Simulation summary

With DFT (PBEsol), we obtain for Ni7Al [No. 139] (-1.5% biaxial strain in the (100) plane) a DOS within ~0.2 eV of E_F of 1.277 states/eV per atom, a spin polarisation in the vicinity of the Fermi level of -66.99 %, a maximum spin magnetic moment on a single atom of 0.469 μ_B, an energy relative to the unstrained structure of 4.241 meV atom⁻¹ and an average in-plane stress (tensile positive) of -4.425 GPa. Calculations on BaPd2Cu3 [P6/mmm] (on the lattice of BaNi2Cu3) with DFT (PBEsol) yield a DOS within ~0.2 eV of E_F of 0.277 states/eV per atom, a direction-averaged ω_p of 4.854 eV, a basal-plane Drude plasma energy ħω_p of 4.879 eV, an intraband plasma energy for polarisation parallel to the c axis of 4.802 eV, a ρ_0λ averaged over transport directions of 14.76 10⁻¹⁶ Ω m² and a ρ_0λ within the basal plane of 13.98 10⁻¹⁶ Ω m². Calculations on HfPtAl [No. 194] (on the lattice of TiPtAl) with hybrid DFT (HSE06) yield a DOS within ~0.2 eV of E_F of 0.373 states/eV per atom. With r2SCAN+SOC, we obtain for RuPtCuAl3 [No. 38] a DOS within ~0.2 eV of E_F of 0.474 states/eV per atom. With DFT (PBEsol), we obtain for HfZr4Zn [P4/mmm] a DOS within ~0.2 eV of E_F of 1.182 states/eV per atom, a G_H of 32.80 GPa, an isotropic Young's modulus in the Voigt–Reuss–Hill (VRH) scheme of 88.90 GPa, a single-crystal elastic constant C11 of 147.4 GPa, a single-crystal elastic constant C12 of 60.22 GPa and a single-crystal elastic constant C13 of 95.23 GPa. Calculations on Ti3Zn2Al [No. 123] with hybrid DFT (HSE06) yield a DOS within ~0.2 eV of E_F of 0.694 states/eV per atom, a single-crystal elastic constant C11 of 129.2 GPa, a single-crystal elastic constant C12 of 130.6 GPa, a single-crystal elastic constant C13 of 95.29 GPa, a single-crystal elastic constant C33 of 150.4 GPa and a single-crystal elastic constant C44 of 100.5 GPa. When Cu (Fm-3m) is measured, the plasma energy is 8.8 eV (Drude fit to optical data). Calculations on copper [No. 225] with DFT (PBEsol) yield a DOS within ~0.2 eV of E_F of 0.298 states/eV per atom, a mean Fermi speed of 10.87 10⁵ m/s, a direction-averaged ω_p of 9.079 eV and a ρ_0λ averaged over transport directions of 6.521 10⁻¹⁶ Ω m². With r2SCAN-L, we obtain for B2 RuAl [Pm-3m] (+0.5% biaxial strain in the (110) plane) a DOS within ~0.2 eV of E_F of 0.820 states/eV per atom, a mean Fermi speed of 5.390 10⁵ m/s, an energy relative to the unstrained structure of 0.731 meV atom⁻¹ and an average in-plane stress (tensile positive) of 1.965 GPa. Calculations on ScRhPtPd [No. 47] with mBEEF yield a DOS within ~0.2 eV of E_F of 0.902 states/eV per atom and a mean Fermi speed of 3.955 10⁵ m/s. Calculations on NiZnGa [No. 47] with AM05 yield a DOS within ~0.2 eV of E_F of 0.377 states/eV per atom and a mean Fermi speed of 7.102 10⁵ m/s. Calculations on Ba3MgO [No. 221] (-2% biaxial strain in the (001) plane) with SOGGA yield a DOS within ~0.2 eV of E_F of 0.954 states/eV per atom, an energy relative to the unstrained structure of 2.671 meV atom⁻¹ and an average in-plane stress (tensile positive) of -0.719 GPa. Calculations on BaRu2Sn [R-3m] with PBEsol+SOC yield a DOS within ~0.2 eV of E_F of 0.951 states/eV per atom, a maximum spin magnetic moment on a single atom of 0.485 μ_B and a largest orbital moment magnitude on any atom of 0.006 μ_B. With DFT-LDA, we obtain for NaMgAuF6 [No. 149] (remark: doubtful: a missing or small moment may come from starting with too little spin, or none) a DOS within ~0.2 eV of E_F of 1.039 states/eV per atom. With HISS, we obtain for V2S3 [R-3c] (at 2 GPa) a DOS within ~0.2 eV of E_F of 0.174 states/eV per atom. Calculations on B2 PdIn with WC yield a DOS within ~0.2 eV of E_F of 0.365 states/eV per atom and a mean Fermi speed of 9.632 10⁵ m/s. Calculations on RhIn2 [Cmc21] (+1.5% uniaxial strain along [001]) with DFT (r2SCAN) yield a DOS within ~0.2 eV of E_F of 0.390 states/eV per atom, an energy relative to the unstrained structure of 0.868 meV atom⁻¹ and a longitudinal stress in uniaxial tension (+) or compression (−) of 0.856 GPa.